1. Sr2H3I (P-3m1), +1% uniaxial strain along [1-100]: r²SCAN theoretical bandgap 2.62 eV
2. MoW3Se8, sheet, on the lattice of MoW3S8: HSEsol theoretical bandgap 1.96 eV
3. orthorhombic tridymite (SiO2) (C2221), +2% uniaxial strain along [001]: r²SCAN theoretical bandgap 6.07 eV [expt.: unstrained SiO2 (phase not stated): band gap 9.0 eV (indirect)]
4. SrScCuS3 (Cmcm), on the lattice of SrLuCuS3: PBE theoretical bandgap 0.95 eV [expt.: unstrained SrScCuS3 (Cmcm): band gap 2.24 eV (powder, diffuse reflectance)]
5. hafnium tantalum carbide Hf2Ta3C5 (R-3m), under uniaxial strain of +1% in the [1-100] direction: optB88-vdW theoretical bandgap 0.00 eV
6. AlBN2 (P3m1), at 16 GPa: GW (G0W0@PBE) theoretical bandgap 5.51 eV
7. MgZnO2 (P-4m2), +2.4% biaxial strain in the (100) plane, other dimensions held: LDA theoretical bandgap 1.63 eV [expt.: MgZnO2 (alloy, P63mc): band gap 4.5 eV (film)]
8. ScCu3S3 (R-3): r²SCAN theoretical bandgap 1.18 eV [expt.: ScCu3S3 (trigonal, P-3): band gap 1.86 eV (thermal gap from conductivity)]
9. Pb3SeO6 (Cmcm): HSE06@PBE theoretical bandgap 3.24 eV
10. cubic perovskite RbZnF3 (Pm-3m), +1.5% shear strain between [110] and [001]: HSE06@PBE theoretical bandgap 6.30 eV
11. strontium calcium titanium oxide SrCaTi2O6 (P4/mmm): PBEsol theoretical bandgap 1.87 eV
12. Sc3YIn2Ga3Sb9 (P31m): HSEsol theoretical bandgap 0.00 eV